Simulation summary

Q: What does r²SCAN+U give for monoclinic FeGa7BAs9O36 (C2, no. 5)?
A: The B_0 is 40 GPa.

Task: estimate the r2SCAN result for monoclinic In2Mo6Ta2Zr4Mg4C9 (C2/m, no. 12).
Answer: B_0 145 GPa

Task: estimate the PBEsol result for rhombohedral Ga13Cs3As10 (R-3, no. 148).
Answer: B_0 50 GPa

As measured, AlF3 (R-3c) has a bulk modulus of 53.06 GPa (powder, 295 K, diamond-anvil X-ray diffraction).
Task: estimate the r2SCAN result for hexagonal AlF3 (P6/mmm, no. 191).
Answer: B_0 110 GPa

Task: estimate the r2SCAN result for hexagonal InTi36MgSi16N18 (P-6m2, no. 187).
Answer: B_0 187 GPa

Task: estimate the r2SCAN result for trigonal Os3Ti2Si (P-3m1, no. 164).
Answer: B_0 285 GPa

Task: estimate the r2SCAN result for tetragonal SnClF3 (I41/a, no. 88).
Answer: B_0 6 GPa

Q: What does r2SCAN give for orthorhombic CrV3Ti2B2C4 (Amm2, no. 38)?
A: The B_0 is 259 GPa.

Q: What does r²SCAN+rVV10 give for orthorhombic AlLiTe2 (Pna21, no. 33)?
A: The B_0 is 31 GPa.

Q: What does r2SCAN give for monoclinic Cu2IrRhB2 (Cc, no. 9)?
A: The B_0 is 202 GPa.

Task: estimate the r2SCAN result for hexagonal ZnNi3CaC (P6/mmm, no. 191).
Answer: B_0 137 GPa

Task: estimate the PBEsol result for triclinic Na3Li12ScV15O48B (P1, no. 1).
Answer: B_0 31 GPa

Q: What does r²SCAN+rVV10 give for monoclinic Hg4SrTeS4 (C2, no. 5)?
A: The B_0 is 24 GPa.

Task: estimate the r2SCAN result for rhombohedral Ta4CdCa3O14 (R-3m, no. 166).
Answer: B_0 166 GPa

Task: estimate the r2SCAN result for cubic Co2ScSb (Fm-3m, no. 225).
Answer: B_0 147 GPa

Task: estimate the r2SCAN result for monoclinic W2Na2O7 (P21/c, no. 14).
Answer: B_0 51 GPa

Task: estimate the r²SCAN+rVV10 result for orthorhombic SnZnLi2S4 (Pmn21, no. 31).
Answer: B_0 45 GPa

Q: What does r²SCAN+rVV10 give for monoclinic AlHg2Br2Cl3 (P21, no. 4)?
A: The B_0 is 12 GPa.

Q: What does r²SCAN+U+rVV10 give for Ca2Ni5O12 (P-1)?
A: The B_0 is 123 GPa.

Task: estimate the r²SCAN+rVV10 result for triclinic GaCuCOCl4 (P-1, no. 2).
Answer: B_0 12 GPa

Task: estimate the r2SCAN result for tetragonal Hg2Ag3NaGe2S8 (P-4, no. 81).
Answer: B_0 53 GPa

Task: estimate the r2SCAN result for cubic Au2TmCa (Fm-3m, no. 225).
Answer: B_0 81 GPa

Task: estimate the r2SCAN result for cubic CuPt (Fd-3m, no. 227).
Answer: B_0 217 GPa

Q: What does r²SCAN+rVV10 give for orthorhombic SrCs2F4 (Pbam, no. 55)?
A: The B_0 is 31 GPa.

Q: What does r2SCAN give for tetragonal Pt5Ni21Ta5Te10 (I4, no. 79)?
A: The B_0 is 69 GPa.

Task: estimate the r2SCAN result for tetragonal Hf3Sc4N8 (I4/mmm, no. 139).
Answer: B_0 212 GPa

Task: estimate the r2SCAN result for hexagonal Ta3K2Se6 (P-62m, no. 189).
Answer: B_0 53 GPa

Q: What does PBEsol give for Sr3NiCu2 (Cmcm)?
A: The B_0 is 31 GPa.

Q: What does r2SCAN give for orthorhombic CdGeN2 (Pna21, no. 33)?
A: The B_0 is 163 GPa.

Task: estimate the r²SCAN+rVV10 result for rhombohedral Ba6BiAlB6O18 (R-3, no. 148).
Answer: B_0 86 GPa

Task: estimate the r2SCAN result for tetragonal AlZr3 (I4/mmm, no. 139).
Answer: B_0 99 GPa

Q: What does r²SCAN+rVV10 give for orthorhombic CdBi2GeS6 (Pmn21, no. 31)?
A: The B_0 is 32 GPa.